1. ordered Zr$_{0.5}$Hf$_{0.5}$C (P4/mmm), on the lattice of ZrTaC2: DFT (r2SCAN) 300 K lattice-scattering resistivity in the basal plane 13.19 micro-ohm cm, phonon-limited resistivity along the c axis at 300 K 12.30 micro-ohm cm, dimensionless electron–phonon coupling λ$_{el}$-ph 0.164, electronic MFP λ$_e$ (T = 300 K) 29.58 nm
2. fcc Al, +2% uniaxial strain along [001]: DFT (r2SCAN) 300 K lattice-scattering resistivity in the basal plane 2.173 micro-ohm cm, phonon-limited resistivity along the c axis at 300 K 2.134 micro-ohm cm, dimensionless electron–phonon coupling λ$_{el}$-ph 0.381, electronic MFP λ$_e$ (T = 300 K) 26.76 nm; vs observed: unstrained Al (Fm-3m): resistivity = 2.8 μΩ cm (293 K), electron–phonon coupling constant = 0.38 (by McMillan's formula, inverted McMillan formula from Tc and the Debye temperature); unstrained Al (fcc, Fm-3m): resistivity = 2.67 μΩ cm (293 K)
3. ω-Hf: DFT-PBEsol 300 K lattice-scattering resistivity in the basal plane 31.11 micro-ohm cm, phonon-limited resistivity along the c axis at 300 K 34.96 micro-ohm cm, dimensionless electron–phonon coupling λ$_{el}$-ph 0.452, electronic MFP λ$_e$ (T = 300 K) 4.611 nm; vs observed: Hf (P63/mmc): electron–phonon coupling constant = 0.34 (empirical, from tunnelling, Tc and specific heat); Hf (hexagonal, P63/mmc): resistivity = 32 μΩ cm (single crystal, in the basal plane, 273 K), resistivity = 32.7 μΩ cm (single crystal, along c, 273 K)
4. ordered W$_{0.5}$Mo$_{0.5}$ (P4/nmm): DFT-PBEsol 300 K lattice-scattering resistivity in the basal plane 6.209 micro-ohm cm, phonon-limited resistivity along the c axis at 300 K 6.456 micro-ohm cm, dimensionless electron–phonon coupling λ$_{el}$-ph 0.350, electronic MFP λ$_e$ (T = 300 K) 13.63 nm
5. hexagonal NiSe (P63/mmc): DFT-PBEsol 300 K lattice-scattering resistivity in the basal plane 31.01 micro-ohm cm, phonon-limited resistivity along the c axis at 300 K 19.05 micro-ohm cm, dimensionless electron–phonon coupling λ$_{el}$-ph 0.683, electronic MFP λ$_e$ (T = 300 K) 4.042 nm
6. LaP$_2$Ru$_2$ (I4/mmm): DFT-PBEsol 300 K lattice-scattering resistivity in the basal plane 68.86 micro-ohm cm, phonon-limited resistivity along the c axis at 300 K 18.66 micro-ohm cm, dimensionless electron–phonon coupling λ$_{el}$-ph 0.680, electronic MFP λ$_e$ (T = 300 K) 3.900 nm; vs observed: resistivity = 110 μΩ cm (in the basal plane, 300 K, as recorded in the Material Properties Open Database)
7. TiAl (P-6m2): DFT (r2SCAN) 300 K lattice-scattering resistivity in the basal plane 37.94 micro-ohm cm, phonon-limited resistivity along the c axis at 300 K 68.47 micro-ohm cm, dimensionless electron–phonon coupling λ$_{el}$-ph 0.998, electronic MFP λ$_e$ (T = 300 K) 2.486 nm; vs observed: TiAl (P4/mmm): resistivity = 31 μΩ cm (295 K); TiAl (phase not stated): resistivity = 48.5 μΩ cm (fused sample)
8. Al$_2$CGe (P6$_3$/mmc): DFT-PBEsol (remark: doubtful) 300 K lattice-scattering resistivity in the basal plane 22.94 micro-ohm cm, phonon-limited resistivity along the c axis at 300 K 1168 micro-ohm cm, dimensionless electron–phonon coupling λ$_{el}$-ph 1.565, electronic MFP λ$_e$ (T = 300 K) 5.235 nm
9. CuPdSbSn (P3m1), on the lattice of PdAuSnSb: DFT-PBEsol 300 K lattice-scattering resistivity in the basal plane 13.45 micro-ohm cm, phonon-limited resistivity along the c axis at 300 K 21.37 micro-ohm cm, dimensionless electron–phonon coupling λ$_{el}$-ph 0.532, electronic MFP λ$_e$ (T = 300 K) 7.549 nm
10. AlB2-type B$_2$Y (P6/mmm): DFT-PBEsol 300 K lattice-scattering resistivity in the basal plane 12.15 micro-ohm cm, phonon-limited resistivity along the c axis at 300 K 14.91 micro-ohm cm, dimensionless electron–phonon coupling λ$_{el}$-ph 0.380, electronic MFP λ$_e$ (T = 300 K) 10.03 nm; vs observed: resistivity = 39 μΩ cm (AlB2 type, single crystal, in the basal plane), resistivity = 39 μΩ cm (298 K)
11. hexagonal close-packed Na: DFT (r2SCAN) 300 K lattice-scattering resistivity in the basal plane 2.859 micro-ohm cm, phonon-limited resistivity along the c axis at 300 K 2.996 micro-ohm cm, dimensionless electron–phonon coupling λ$_{el}$-ph 0.166, electronic MFP λ$_e$ (T = 300 K) 49.21 nm; vs observed: Na (Im-3m): resistivity = 4.88 μΩ cm (298 K), electron–phonon coupling constant = 0.16 (recommended thermodynamic lambda); Na (bcc, Im-3m): resistivity = 4.76 μΩ cm
12. Al$_2$CNZr$_4$ (P$\bar{3}$m1), on the lattice of Ti4Al2CN: DFT-PBEsol 300 K lattice-scattering resistivity in the basal plane 24.78 micro-ohm cm, phonon-limited resistivity along the c axis at 300 K 38.13 micro-ohm cm, dimensionless electron–phonon coupling λ$_{el}$-ph 0.378, electronic MFP λ$_e$ (T = 300 K) 6.430 nm
13. ordered Ti$_{0.75}$Zr$_{0.25}$N (P$\bar{6}$m2): DFT-PBEsol 300 K lattice-scattering resistivity in the basal plane 33.30 micro-ohm cm, phonon-limited resistivity along the c axis at 300 K 11.32 micro-ohm cm, dimensionless electron–phonon coupling λ$_{el}$-ph 0.367, electronic MFP λ$_e$ (T = 300 K) 7.519 nm
14. GaTi$_2$ (P6$_3$/mmc): DFT-PBEsol 300 K lattice-scattering resistivity in the basal plane 89.55 micro-ohm cm, phonon-limited resistivity along the c axis at 300 K 36.83 micro-ohm cm, dimensionless electron–phonon coupling λ$_{el}$-ph 0.660, electronic MFP λ$_e$ (T = 300 K) 1.881 nm
15. body-centered cubic Li, -0.8% biaxial strain in the (001) plane: DFT-PBEsol 300 K lattice-scattering resistivity in the basal plane 11.21 micro-ohm cm, phonon-limited resistivity along the c axis at 300 K 10.77 micro-ohm cm, dimensionless electron–phonon coupling λ$_{el}$-ph 0.456, electronic MFP λ$_e$ (T = 300 K) 11.44 nm; vs observed: unstrained Li (Im-3m): resistivity = 9.35 μΩ cm (298 K, conductivity); unstrained Li (bcc, Im-3m): resistivity = 8.55 μΩ cm (273 K); unstrained Li (phase not stated): electron–phonon coupling constant = 0.41 (empirical, from tunnelling, Tc and specific heat)
16. TaRuCN (P3m1): DFT-PBEsol (remark: doubtful) 300 K lattice-scattering resistivity in the basal plane 78.69 micro-ohm cm, phonon-limited resistivity along the c axis at 300 K 135.9 micro-ohm cm, dimensionless electron–phonon coupling λ$_{el}$-ph 1.588, electronic MFP λ$_e$ (T = 300 K) 1.374 nm
17. HfMoC (P3m1): DFT (r2SCAN) (remark: doubtful) 300 K lattice-scattering resistivity in the basal plane 121.5 micro-ohm cm, phonon-limited resistivity along the c axis at 300 K 167.7 micro-ohm cm, dimensionless electron–phonon coupling λ$_{el}$-ph 0.462, electronic MFP λ$_e$ (T = 300 K) 2.744 nm
18. SiTa$_2$ (I4/mcm), at 4 GPa: DFT-PBEsol 300 K lattice-scattering resistivity in the basal plane 43.47 micro-ohm cm, phonon-limited resistivity along the c axis at 300 K 26.00 micro-ohm cm, dimensionless electron–phonon coupling λ$_{el}$-ph 0.357, electronic MFP λ$_e$ (T = 300 K) 5.516 nm; vs observed: SiTa2 (I4/mcm) at ambient pressure: resistivity = 124 μΩ cm (293 K)
19. alpha-Ta, +3% biaxial strain in the (001) plane: DFT-PBEsol 300 K lattice-scattering resistivity in the basal plane 16.14 micro-ohm cm, phonon-limited resistivity along the c axis at 300 K 13.83 micro-ohm cm, dimensionless electron–phonon coupling λ$_{el}$-ph 1.062, electronic MFP λ$_e$ (T = 300 K) 3.201 nm; vs observed: unstrained Ta (Im-3m): resistivity = 13.5 μΩ cm (298 K), electron–phonon coupling constant = 0.68 (tunnelling)
20. AlB2-type VB2 (P6/mmm), at 5 GPa: DFT-PBEsol 300 K lattice-scattering resistivity in the basal plane 7.825 micro-ohm cm, phonon-limited resistivity along the c axis at 300 K 5.856 micro-ohm cm, dimensionless electron–phonon coupling λ$_{el}$-ph 0.298, electronic MFP λ$_e$ (T = 300 K) 10.56 nm; vs observed: VB2 (P6/mmm) at ambient pressure: resistivity = 13 μΩ cm (295 K, handbook value), resistivity = 13 μΩ cm
21. Pd (Fm$\bar{3}$m), -2% biaxial strain in the (001) plane: DFT-PBEsol 300 K lattice-scattering resistivity in the basal plane 8.134 micro-ohm cm, phonon-limited resistivity along the c axis at 300 K 7.818 micro-ohm cm, dimensionless electron–phonon coupling λ$_{el}$-ph 0.355, electronic MFP λ$_e$ (T = 300 K) 7.360 nm; vs observed: unstrained Pd (Fm-3m): resistivity = 10.8 μΩ cm (293 K); unstrained Pd (fcc, Fm-3m): resistivity = 10.2 μΩ cm (298 K)
22. B$_2$Ti (P6/mmm), on the lattice of MgB2: DFT-PBEsol 300 K lattice-scattering resistivity in the basal plane 9.084 micro-ohm cm, phonon-limited resistivity along the c axis at 300 K 10.83 micro-ohm cm, dimensionless electron–phonon coupling λ$_{el}$-ph 0.124, electronic MFP λ$_e$ (T = 300 K) 26.93 nm; vs observed: unstrained B2Ti (P6/mmm): resistivity = 6.6 μΩ cm (single crystal, 298 K, four-point ac impedance), resistivity = 6.5 μΩ cm (single crystal, along c, 293 K)
23. AlLaSi (P$\bar{6}$m2): DFT-PBEsol (remark: doubtful) 300 K lattice-scattering resistivity in the basal plane 34.08 micro-ohm cm, phonon-limited resistivity along the c axis at 300 K 39.53 micro-ohm cm, dimensionless electron–phonon coupling λ$_{el}$-ph 0.121, electronic MFP λ$_e$ (T = 300 K) 19.25 nm
24. anti-NiAs-type NNb, at 12 GPa: DFT-PBEsol 300 K lattice-scattering resistivity in the basal plane 13.48 micro-ohm cm, phonon-limited resistivity along the c axis at 300 K 11.15 micro-ohm cm, dimensionless electron–phonon coupling λ$_{el}$-ph 0.178, electronic MFP λ$_e$ (T = 300 K) 17.32 nm; vs observed: NNb (Fm-3m) at ambient pressure: electron–phonon coupling constant = 0.906 (by McMillan's formula); NNb (phase not stated) at ambient pressure: resistivity = 58 μΩ cm